Simulation summary

| compound | symmetry | case | expt. | functional | remark | result |
|---|---|---|---|---|---|---|
| Zn3CdS3Te | No. 156 | - | - | PET-OMAD-S (machine-learned potential) | - | modulus of rigidity (Hill average) 24.23 GPa; VRH-averaged elastic modulus E 64.27 GPa; c11 95.42 GPa; c12 47.17 GPa; c13 37.06 GPa; c33 123.0 GPa |
| Zn4SiS6 | Cc | - | - | PW91 | - | me* 0.25 m0 |
| Re2RuB2 | P4/mbm | - | - | DFT (LDA) | - | electronic density of states near the Fermi level (within about 0.2 eV) 0.625 states/eV per atom |
| MoSiC2 | No. 156 | - | - | MACE-MPA-0 (machine-learned potential) | without LO-TO splitting | ω_max(Γ) 714 1/cm |
| PbLiSc4 | No. 187 | - | - | DFT (PBEsol) | - | calculated density 4.843 g/cc; average nearest-neighbor distance 2.958 angstrom; lattice constant a 4.979 angstrom; unit cell dimension c 6.290 angstrom; Li-site bond length averaged over the 11 nearest neighbours 3.141 angstrom |
| Li2CoMn3O8 | R-3m | +2% uniaxial strain along [11-20] | - | MACE-MPA-0 (machine-learned potential) | - | strain energy Es 0.845 meV/atom; longitudinal stress in uniaxial tension (+) or compression (−) 1.831 GPa |
| SnSi3C4 | P3m1 | - | - | PET-OMAD-S (machine-learned potential) | - | lowest optical-branch frequency at the BZ center (negative for an imaginary mode) 109.2 1/cm |
| ZnCdS2 | No. 156 | under uniaxial strain of -2.4% in the [0001] direction | - | DFT (LDA) | - | volume 21.4 A^3/atom |
| ZrSrSb2 | No. 166 | - | - | DFT (PBEsol) | - | formation energy per atom -0.84 eV atom⁻¹ |
| Zn2Hg3Cd3Se8 | No. 35 | +2.4% isotropic strain within the (001) plane | - | DFT (r2SCAN) | without LO-TO splitting | ω_max(Γ) 199 1/cm |
| Sn5CdO6 | Cm | - | - | DFT (PBEsol) | - | calculated density 6.645 g/cc; average nearest-neighbor distance 2.158 angstrom; lattice constant a 15.38 angstrom; length of lattice vector b 3.830 angstrom; unit cell dimension c 6.859 angstrom; conventional-cell β 97.24 degrees |
| AlIn2ScO6 | No. 8 | under uniaxial strain of +0.5% in the [100] direction | - | DFT (PBE) | - | lattice constant a 13.18 angstrom; length of lattice vector b 3.269 angstrom; unit cell dimension c 6.238 angstrom; calculated density 5.031 g/cc; average nearest-neighbor distance 1.957 angstrom; distance from indium to the closest atom in its first coordination shell 2.011 angstrom |
| chromium(III) telluride (Cr2Te3) | No. 148 | under uniaxial strain of +1.2% in the [0001] direction | unstrained Cr2Te3 (P-31c): net moment 0.8 μB/atom (from magnetisation measurements) | DFT (PBEsol) | - | magnetic moment 0.02 μB per atom |
| PdZrSi2 | No. 123 | - | - | DFT (PBE) | - | volume 15.9 A^3/atom |
| TiHf3C4 | No. 65 | sheared by +4.5% between the [010] and [100] axes | - | DFT (LDA) | - | theoretical band gap 0.00 eV |
| CdI2-type tin diselenide | - | - | - | PET-OMat-S+D3(BJ) (machine-learned potential) | - | lowest optical-branch frequency at the BZ center (negative for an imaginary mode) 118.5 1/cm |
| Fe3Co5B4 | Amm2 | +1% uniaxial strain along [010] | - | PET-OMat-S (machine-learned potential) | - | volume 8.8 A^3/atom |
| YSc4N5 | Immm | +3% biaxial strain in the (001) plane | - | DFT (PBE) | - | strain energy Es 27.11 meV/atom; mean biaxial stress (tension positive) 11.71 GPa |
| Cu2Co8TaTi | No. 160 | under uniaxial strain of -2% in the [0001] direction | - | DFT (PBEsol) | doubtful | magnetic moment 0.50 μB per atom |
| CsKF2 | R-3m | - | - | revPBE | doubtful | hole eff. mass (directional harmonic avg.) 2.886 m0 |
| TiWS2Se2 | No. 156 | at a pressure of 1.5 GPa | - | vdW-DF-cx | - | electronic density of states near the Fermi level (within about 0.2 eV) 0.311 states/eV per atom |
| ZrSi7C8 | No. 156 | - | - | DFT (PBE) | - | formation energy per atom -0.17 eV atom⁻¹ |
| LuAlO3 | No. 156 | - | - | DFT (PBEsol) | - | formation energy per atom -3.23 eV atom⁻¹ |
| MgCu3 | No. 164 | at a pressure of 2 GPa | - | PET-OMat-S (machine-learned potential) | - | volume 13.4 A^3/atom |
| zinc-blende copper(I) chloride | No. 216 | - | band gap 3.39 eV (2 K) | GW (G0W0 from PBE) | - | theoretical direct band gap 1.270 eV |
| Cd3F2Br2Cl2 | Fmmm | - | - | DFT (PBEsol) | - | lowest optical-branch frequency at the BZ center (negative for an imaginary mode) -32.00 1/cm; direction-averaged optical dielectric constant 3.152 |
| Ni2AuPt3Fe2 | No. 25 | - | - | SevenNet-0 (machine-learned potential) | - | formation energy per atom -0.04 eV atom⁻¹ |
| SnPbK2H6 | No. 123 | - | - | PET-MAD-S 1.6 (machine-learned potential) | - | bulk modulus B 26 GPa |
| KScSn2O6 | Pmm2 | - | - | DFT (r2SCAN) | - | volume 13.6 A^3/atom |
| 1T-TaSe2 | P-3m1 | - | - | PBE+D3(BJ) | - | electronic density of states near the Fermi level (within about 0.2 eV) 0.482 states/eV per atom; mean Fermi velocity ⟨vF⟩ 5.718 10⁵ m/s |
| GeSi5C6 | No. 156 | in the unit cell of SnSi5C6 | - | DFT (PBE) | - | theoretical direct band gap 3.106 eV |
| NbTaO5 | No. 10 | +2.25% isotropic strain within the (001) plane | - | HSE06@PBE | - | theoretical direct band gap 4.433 eV |